With HISS, we obtain for Hf3PAs [Cmcm] a calculated bandgap energy of 0.00 eV.
Calculations on IrHf2Si2 [C2/m] (8 GPa) with DFT-LDA yield a calculated bandgap energy of 0.00 eV.
Calculations on Sn2Cd2SiO8 [C2/m] (5 GPa) with PBEsol+D3 yield a calculated bandgap energy of 1.00 eV.
Calculations on C4MnNS5 [C2/c] (1 GPa) with HSE12s yield a calculated bandgap energy of 1.69 eV.
With PBEsol+DMFT, we obtain for Au7Co [I4/mmm] (remark: not the ground state) a calculated bandgap energy of 0.00 eV.
Calculations on Ti2W3Ni [C2] (at 8 GPa) with vdW-DF3-opt1 yield a calculated bandgap energy of 0.00 eV.
With r2SCAN meta-GGA, we obtain for WO3 [P-421m] (+0.5% biaxial strain in the (110) plane) a calculated bandgap energy of 1.48 eV. Experimentally, unstrained WO3 (phase not stated) has a band gap of 2.8 eV (indirect, approximate).
With HSE06 hybrid DFT, we obtain for RhYC [P4_2/mmc] a calculated bandgap energy of 0.00 eV.
Calculations on VCo3 [P63/mmc] (+1.5% biaxial strain in the (0001) plane) with HSE06 hybrid DFT yield a calculated bandgap energy of 0.00 eV.
Calculations on Co7Rh [Fm-3m] with PBEsol+DMFT yield a calculated bandgap energy of 0.00 eV.
With HSE06 hybrid DFT, we obtain for GaCdSc [P-6m2] (at the lattice parameters of ScAgGa) a calculated bandgap energy of 0.00 eV.
Calculations on KTaN2 [Fd-3m] with HSE06 hybrid DFT yield a calculated bandgap energy of 2.37 eV. In the lab, KTaN2 (Pbca) shows a band gap of 2.5 eV (powder, diffuse reflectance).